{"formula": "FeCo2Ga2 intermetallic", "sg": "Pmma", "xc": "DFT (PBE)", "magnetization M [Bohr magnetons per atom]": 0.82}
{"formula": "manganese ruthenium arsenide (MnRuAs)", "sg": "P-62m", "case": "P = 3 GPa", "xc": "DFT-LDA", "magnetization M [Bohr magnetons per atom]": 1.24, "lab value": "MnRuAs (P-62m) at ambient pressure: saturation moment per atom = 1.32 μB (powder, saturation magnetization)"}
{"formula": "VSnSe4", "sg": "P3m1", "case": "-3% biaxial strain in the (0001) plane", "xc": "DFT-LDA", "magnetization M [Bohr magnetons per atom]": 0.16}
{"formula": "calcium chromium molybdenum oxide (CaCrMoO6)", "sg": "P312", "xc": "DFT-LDA", "magnetization M [Bohr magnetons per atom]": 0.22}
{"formula": "lithium manganese vanadium oxide (Li2MnVO5)", "sg": "P4/nmm", "xc": "PBE+U", "magnetization M [Bohr magnetons per atom]": 0.44}
{"formula": "Ti4Ru5Ni intermetallic", "sg": "P4/mmm", "xc": "r2SCAN meta-GGA", "magnetization M [Bohr magnetons per atom]": 0.20}
{"formula": "Li2Eu2Hg intermetallic", "sg": "P4/mbm", "xc": "PBE+U", "magnetization M [Bohr magnetons per atom]": 0.00}
{"formula": "CdI2-type manganese(II) iodide", "case": "P = 2 GPa", "xc": "rev-vdW-DF2", "remark": "not the ground state", "magnetization M [Bohr magnetons per atom]": 1.67}
{"formula": "TiRu2NbO8", "sg": "Cmmm", "xc": "HSEsol", "magnetization M [Bohr magnetons per atom]": 0.25}
{"formula": "VSnS3Se", "sg": "P3m1", "case": "P = 6 GPa", "xc": "vdW-DF-cx", "magnetization M [Bohr magnetons per atom]": 0.07}
{"formula": "Pt3Fe intermetallic", "sg": "P4/mmm", "case": "+3.6% equibiaxial strain in (001), other strain components zero", "xc": "PW91", "magnetization M [Bohr magnetons per atom]": 0.00, "lab value": "unstrained Fe0.25Pt0.75 (alloy, Fm-3m): saturation moment per atom = 0.94 μB (4.2 K, magnetization)"}
{"formula": "calcium iron tantalum oxide (Ca2FeTaO6)", "sg": "P21/m", "xc": "PBE+U", "magnetization M [Bohr magnetons per atom]": 0.00}
{"formula": "AgMn3F7", "sg": "Imma", "xc": "PBE+U", "magnetization M [Bohr magnetons per atom]": 0.00}
{"formula": "niobium vanadium selenide (Nb4VSe8)", "sg": "P63/mmc", "xc": "r2SCAN+D3(BJ)", "magnetization M [Bohr magnetons per atom]": 0.14}
{"formula": "MoCrCN", "sg": "R3m", "xc": "WC", "magnetization M [Bohr magnetons per atom]": 0.31}
{"formula": "SbVAs2Cl2", "sg": "P-6m2", "xc": "DFT (PBE)", "magnetization M [Bohr magnetons per atom]": 0.12}
{"formula": "zirconium vanadium nitride (ZrVN2)", "sg": "P4/mmm", "case": "P = 2.5 GPa", "xc": "DFT-LDA", "magnetization M [Bohr magnetons per atom]": 0.09}
{"formula": "MnFe2Ni3 intermetallic", "sg": "P2/m", "case": "biaxial ε_∥ = +3%, (001) plane", "xc": "PW91", "magnetization M [Bohr magnetons per atom]": 1.79}
{"formula": "VTiS3Se", "sg": "P3m1", "case": "constrained to the TiMoS3Se lattice", "xc": "DFT-LDA", "magnetization M [Bohr magnetons per atom]": 0.00}
{"formula": "TiPO3", "case": "sheet", "xc": "WC", "magnetization M [Bohr magnetons per atom]": 0.19}
{"formula": "MnTe", "sg": "P63/mmc", "case": "+2% biaxial strain in the (0001) plane", "xc": "DFT (PBEsol)", "magnetization M [Bohr magnetons per atom]": 0.00}
{"formula": "scandium cobalt phosphide (ScCo3P2)", "sg": "P6/mmm", "case": "sheared by +1.2% between the [1-100] and [0001] axes", "xc": "DFT (PBE)", "magnetization M [Bohr magnetons per atom]": 0.03}
{"formula": "V2CrCo6Ni3 intermetallic", "sg": "R-3m", "xc": "DFT (PBE)", "magnetization M [Bohr magnetons per atom]": 0.15}
{"formula": "strontium iron oxide (Sr2Fe2O5)", "sg": "Cc", "xc": "r2SCAN meta-GGA", "magnetization M [Bohr magnetons per atom]": 0.00}